CuGa4AlTe8 (space group P-42m) / B3LYP / theoretical E_g: 1.2 eV
IrCuZn6 (space group Pmm2, #25) / hybrid DFT (HSE06) / density of states within about 0.2 eV of the Fermi energy: 0.251 states/eV per atom
Cr2Mn3Al (space group P4/mmm, #123), at p = 7.5 GPa / rMS-RPBEl / density of states within about 0.2 eV of the Fermi energy: 0.479 states/eV per atom
Li2RaGeSe4 (space group I-42m, #121) / DFT (PBEsol) / bulk modulus B_0: 36 GPa
Zr2CrMnCo2 (space group Cmcm, #63), biaxially strained by +3% in the (100) plane / HSEsol / density of states within about 0.4 eV of the Fermi energy: 0.372 states/eV per atom / spin polarization near the Fermi level: 12.49 % / largest on-site spin moment: 3.406 Bohr magnetons
Hf2OsIn (space group P4/mmm, #123) / PET-OMat-S (machine-learned potential) (remark: without LO-TO splitting) / top zone-centre optical mode: 160 cm^-1
C8O4Te2 (space group Pnnm, #58), biaxially strained by +3% in the (001) plane / rVV10 / atomic volume: 17 Å³/atom
MgTaAg6 (space group P4/mmm, #123) / DFT (PBEsol) / formation energy per atom: 0.2 eV/atom
LuCo2Ga2 (space group I4/mmm, #139) / PBEsol+DMFT / max. long-lived d moment (PM state): 0.132 Bohr magnetons / largest unscreened (instantaneous) d-shell local moment: 1.425 Bohr magnetons / quasiparticle mass enhancement factor m*/m_b: 1.308
LaNiO6I (space group P312, #149) / DFT (PBEsol) / magnetization M: 0.2 Bohr magnetons per atom
TlInB2O6 (space group R-3), -3% biaxial strain in the (11-20) plane / DFT (PBEsol) / atomic volume: 11 Å³/atom
Y5ScSb6 (space group C2/m, #12), biaxially strained by +1.5% in the (001) plane / hybrid DFT (HSE06) / theoretical E_g: 0.0 eV
Pt3Pd2In (space group Fddd, #70), at p = 5 GPa / DFT (r2SCAN) / atomic volume: 15 Å³/atom
V3Ru2 (space group C2/c, #15), in the V3Co2 lattice / DFT (r2SCAN) / density of states within about 0.4 eV of the Fermi energy: 0.903 states/eV per atom
Ga4Al4TeSe7 (space group P3m1, #156), biaxially strained by -0.75% in the (0001) plane / HSE06+D3(BJ) / theoretical smallest valence-to-conduction band gap at the same k-point: 1.861 eV
CP2OSe2 (space group P212121, #19) / MS1 (remark: doubtful: it includes the strain energy of another functional's geometry) / formation energy per atom: 0.5 eV/atom
HfV2N (space group Cmmm) / BLYP / density of states within about 0.2 eV of the Fermi energy: 1.124 states/eV per atom / average Fermi velocity: 1.902 10⁵ m/s
Pd5Hg (space group C2/m) / DFT (PBEsol) / atomic volume: 15 Å³/atom
Rb2Ge3Te5 (space group C2/m, #12) / PET-MAD-S 1.6 (machine-learned potential) / atomic volume: 36 Å³/atom
Sn3GeTe4 (space group P2/c, #13) / PET-OMat-S (machine-learned potential) / formation energy per atom: -0.2 eV/atom
Ag4SnSiS2Te4 (space group Cm, #8), ε_[010] = +2.4%, uniaxial / sX-LDA / theoretical E_g: 0.6 eV
r-TiAl2, at p = 15 GPa / DFT (r2SCAN) / density of states within about 0.4 eV of the Fermi energy: 0.373 states/eV per atom
SrCu2O2 (space group I41/amd), +2% biaxial strain in the (001) plane / DFT (r2SCAN) / orientationally averaged effective hole mass (harmonic average): 0.838 mₑ / E_strain: 2.933 meV/atom / mean in-plane stress σ_∥ (positive = tensile): 1.765 GPa
CsTaSb2O8 (space group C2/m, #12) / SevenNet-l3i5+D3(BJ) (machine-learned potential) / atomic volume: 20 Å³/atom
MgCd2Hg2S5 (space group R3m, #160) / EV93 / orientationally averaged effective hole mass (harmonic average): 0.364 mₑ
K2SrPbI6 (space group Fm-3m, #225), in the K2CaPbI6 lattice / DD-r2SCANH / theoretical smallest valence-to-conduction band gap at the same k-point: 4.921 eV
LiIn5S4Se4 (space group P-42m), +2% uniaxial strain along [110], other dimensions held / DFT (PBEsol) / theoretical smallest valence-to-conduction band gap at the same k-point: 1.001 eV
AgF2 (space group Cmce), +1.5% biaxial strain in the (010) plane / TM / density of states within about 0.2 eV of the Fermi energy: 0.539 states/eV per atom
A15 V3Sn (space group Pm-3n, #223) / DFT (r2SCAN) / D_calc: 7.482 g/cm3 / mean nearest-neighbour (NN) spacing: 2.543 Å / lattice parameter a: 4.940 Å / ⟨d⟩ from the V site to its 14 NNs: 2.870 Å; vs measured: a = 4.958 Å (diffraction)
Ni4InSn2Sb (space group I4/mmm, #139) / DFT (r2SCAN) / atomic volume: 18 Å³/atom
CsNa2BiSe4 (space group I-42m) / DFT (PBEsol) / atomic volume: 34 Å³/atom
CO2 (space group P42/mnm, #136), P41212 starting geometry / MACE-MPA-0+D3(BJ) (machine-learned potential) (remark: doubtful: it relaxed to a cell whose proportions differ from the given one's by over 8%) / atomic volume: 17 Å³/atom; vs measured: CO2 (Pa-3): volume 14.82 Å³/atom (150 K, diffraction)